Simulation summary

* monoclinic CSi2 (space group C2/m), under biaxial strain of -1.6% in the (100) plane: DFT-PBE DOS(E_F) 0.214 states/eV per atom, E_strain 5.624 meV per atom, mean biaxial stress (tension positive) -4.085 GPa
* cubic MoNi2Sn (space group Fm-3m): DFT-PBEsol ΔE_f 0.06 eV atom⁻¹
* hexagonal MoSeTe (space group P-6m2), under biaxial strain of -1% in the (0001) plane: rev-vdW-DF2 E_strain 2.795 meV per atom, mean biaxial stress (tension positive) -1.887 GPa
* RuCoSi4 (space group R-3m), at 7.5 GPa: PET-OMat-S (machine-learned potential) volume 13.5 Å³ per atom
* orthorhombic BaPbTi2O6 (space group Pmm2), -1% [001] uniaxial strain: DFT-PBEsol volume 12.6 Å³ per atom
* MnP-type WP (space group Pnma), +1% uniaxial strain along [100]: DFT (LDA) DOS within ~0.2 eV of E_F 0.437 states/eV per atom
* monoclinic ordered Al0.25In0.75N (space group Cm), under biaxial strain of -2.25% in the (010) plane: DFT (LDA) volume 13.5 Å³ per atom
* monoclinic Al6P5As (space group Cm): PET-OMAD-S (machine-learned potential) ΔE_f -0.54 eV atom⁻¹
* rock-salt NbC (space group Fm-3m): DFT-PBEsol B_0 322 GPa [observed: bulk modulus = 311 GPa (NaCl type)]
* hexagonal ordered W0.75Mo0.25Se2 (space group P-6m2), (0001) in-plane biaxial strain of -3%, no out-of-plane cell relaxation: MACE-MPA-0+D3(BJ) (machine-learned potential) E_strain 28.32 meV per atom, mean biaxial stress (tension positive) -7.881 GPa
* trigonal AgAuCuSn (space group P3m1), under biaxial strain of -1% in the (0001) plane: DFT-r2SCAN a-axis lattice constant 4.180 angstrom, unit-cell parameter c 5.146 angstrom, density ρ 10.39 g/cc, mean nearest-neighbour (NN) spacing 2.596 angstrom, minimum distance from Ag to its nearest neighbors 2.639 angstrom, maximum distance from Ag to its first-shell neighbors 2.833 angstrom
* monoclinic Si8C7Ge (space group Pm), uniaxial strain ∥ [001]: +2.4%, transverse dimensions constant: DFT-r2SCAN mean nearest-neighbour (NN) spacing 1.926 angstrom, minimum distance from Ge to its nearest neighbors 2.200 angstrom, maximum distance from Ge to its first-shell neighbors 2.263 angstrom
* Ge-II: GFN1-xTB (tight binding) (remark: without LO-TO splitting) maximum zone-center phonon frequency (no LO-TO splitting) 81 cm⁻¹ [observed: Ge (diamond, Fd-3m): highest zone-centre phonon = 300.6 cm⁻¹ (Raman)]
* TlI (space group Cmcm): r2SCAN+rVV10 calculated min. direct gap 2.413 eV [observed: band gap = 2.8 eV]
* monoclinic Pb3SnTi2O9 (space group Cm): BLYP hole conductivity effective mass (directional harmonic mean) 0.622 m₀
* tetragonal SrPd2As2 (space group P4/nmm): MACE-MPA-0 (machine-learned potential) ΔE_f -0.78 eV atom⁻¹
* monoclinic MgCdZn2O4 (space group Pm), under biaxial strain of +1.6% in the (001) plane: SevenNet-l3i5 (machine-learned potential) volume 13.6 Å³ per atom
* trigonal YGe2SbTe5 (space group P3m1): PET-OMat-S (machine-learned potential) (remark: doubtful: it includes the strain energy of another functional's geometry) ΔE_f -0.46 eV atom⁻¹
* monoclinic In2Al2NAs3 (space group Pm): DFT (LDA) mean distance d_avg of the 4 nearest atoms from the N site 2.073 angstrom
* monoclinic Fe3CoNi8 (space group P2/m): MACE-MPA-0 (machine-learned potential) volume 11.2 Å³ per atom
* ZnSnAs2 (space group P-4m2): DFT-PBEsol Debye temperature (elastic) 270.0 K [observed: ZnSnAs2 (I-42d): Debye temperature = 266.4 K (calorimetric, extrapolated to 0 K, heat capacity)]
* rhombohedral HgZnSSe (space group R3m): DFT-PBEsol (remark: doubtful: the gap is so narrow that the bands may be inverted) hole conductivity effective mass (directional harmonic mean) 0.078 m₀
* hexagonal Ti2InC (space group P6_3/mmc): DFT-r2SCAN (remark: without LO-TO splitting) maximum zone-center phonon frequency (no LO-TO splitting) 632 cm⁻¹
* Ge3Hf3N8 (space group Cc): DFT-r2SCAN ΔE_f -0.89 eV atom⁻¹
* orthorhombic MgSiN2 (space group Pna2_1), under biaxial strain of -1% in the (010) plane: RPBE calculated bandgap energy 4.29 eV [observed: unstrained MgSiN2 (wurtzite-type superstructure, orthorhombic, Pna21): band gap = 5.6 eV (powder, X-ray absorption and emission spectroscopy)]
* tetragonal AgAlSi2N4 (space group I-4): PBE+D2 electron effective mass m* 0.33 m₀
* 1T-TaSe2 (space group P-3m1), +2% biaxial strain in the (0001) plane, other dimensions held: rev-vdW-DF2 mean nearest-neighbour (NN) spacing 2.618 angstrom, minimum distance from Ta to its nearest neighbors 2.618 angstrom, maximum distance from Ta to its first-shell neighbors 2.618 angstrom
* tetragonal ordered Ta0.5Nb0.5Te4 (space group P422): DFT-PBE ΔE_f -0.29 eV atom⁻¹
* InN, under biaxial strain of +0.8% in the (0001) plane: DFT (LDA) a-axis lattice constant 3.526 angstrom, unit-cell parameter c 5.618 angstrom, density ρ 7.071 g/cc, mean nearest-neighbour (NN) spacing 2.141 angstrom, minimum distance from N to its nearest neighbors 2.141 angstrom, maximum distance from N to its first-shell neighbors 2.146 angstrom [observed: unstrained InN (P63mc): density = 6.88 g/cm³; unstrained InN (hexagonal, P63mc): a = 3.533, c = 5.693 Å]
* monoclinic Nb3Co3SnGeSi2 (space group Pm): r2SCAN+rVV10 calculated bandgap energy 0.00 eV
* orthorhombic ordered CdS0.8Se0.2 (space group Imm2), +2.4% [001] uniaxial strain: HSE06@PBE calculated bandgap energy 1.73 eV
* CaHfS3 (space group P3m1): DFT-r2SCAN ΔE_f -1.81 eV atom⁻¹